Calculated properties

formula & symmetry & case & measured & functional & result \\
\hline
Al3PAsSb & P3m1 & at 4 GPa & - & PBE & lowest optical phonon at the zone centre (negative if imaginary) 49.76 cm⁻¹ \\
TaNb$_{2}$MoCo$_{8}$ & R3m, #160 & +1% biaxial strain parallel to (0001) & - & PBEsol & strain normal to the (0001) plane -0.672 % \\
perovskite CaCrO$_{3}$ & - & - & - & PBE+U & formation energy -2.63 eV per atom \\
double perovskite Ba2ScNbO6 & Fm-3m & - & - & SevenNet-0+D3(BJ) (machine-learned potential) & volume 14.2 Å³ per atom \\
LaYO$_{3}$ & P3m1, #156 & -1.2% strain applied along the [1$\bar{1}$00] axis & - & PBE & mean transverse strain 0.612 % \\
Mn3TeO6 & R3 & - & - & PBE & density of states at the Fermi level 0.063 states/eV per atom; spin polarisation near the Fermi level -71.34 %; largest spin moment on one atom 4.717 μB \\
BaZnF4 & R-3m & at 15 GPa & BaZnF4 (Cmc21) at ambient pressure: volume = 14.85 Å³/atom (295 K, diffraction) & PET-OMat-S (machine-learned potential) & volume 12.7 Å³ per atom \\
CdMg4S3Se2 & R3m & - & - & PET-MAD-S 1.6 (machine-learned potential) & bulk modulus 54 GPa \\